Simulation summary

Crystal  Space group  System  Functional  Atomic volume [Å3/atom]  experimental value
InCuS2  P3m1  -  SevenNet-0+D3(BJ) (machine-learned potential)  19.1  InCuS2 (I-42d): volume 21.04 Å³/atom (diffraction)
YZnGa  P6_3mc  -  r2SCAN  20.0  -
Ga5AlSb5As  P3m1  -  HSE06  27.9  -
Ca4As2ClI  R-3m  -  mBEEF  29.8  -
Si2GeSn  P3m1  -3% biaxial strain in the (10-10) plane  r2SCAN  23.1  -
Ga4AlBN6  R3  at 8 gigapascals  r2SCAN+D4  9.7  -
CaZrBi2  R-3m  +2.4% uniaxial strain along [1-100]  HSE06  30.1  -
BaSrAgBi  F-43m  -  PBEsol  33.2  -
RbHS  Cmcm  -2% biaxial strain in the (001) plane  LDA  22.3  -
antiperovskite La3InO  -  -  PBEsol  25.2  -
Mg2Zn2CdO5  Cm  -  MACE-MPA-0 (machine-learned potential)  13.1  -
AgBS2  I-42d  -  PET-OMat-S+D3(BJ) (machine-learned potential)  15.7  -
CdZrPbO5  P-1  -  PBEsol  13.8  -
MgRh5  P-62m  biaxially strained by +2% in the (0001) plane  HSE06  14.2  -
MgSe2  C2/m  -  HSE06  24.8  -
Na2Ga2O2SSe  Pm  biaxially strained by -1% in the (001) plane  PBEsol  18.9  -
InGa3PSb3  P3m1  -  PBEsol  27.8  -
SnTiSe2Te2  P3m1  -  r2SCAN+D3(BJ)  27.2  -
TiPd6In  P4/mmm  -  PET-OMat-S (machine-learned potential)  15.8  -
SbF3  Ama2  at 2 GPa  r2SCAN+D3(BJ)  14.6  SbF3 (Ama2) at ambient pressure: volume 16.76 Å³/atom (diffraction)
Cs2KInBr3Cl  Pm  -  PBEsol  39.1  -
ScMo5  C2/m  at 12 gigapascals  OFR2  15.2  -
SrCd2F6  P-31m  -  r2SCAN  16.6  -
marcasite-type ruthenium diarsenide  Pnnm  -  PET-OMat-S+D3(BJ) (machine-learned potential)  16.6  volume 16.61 Å³/atom (diffraction)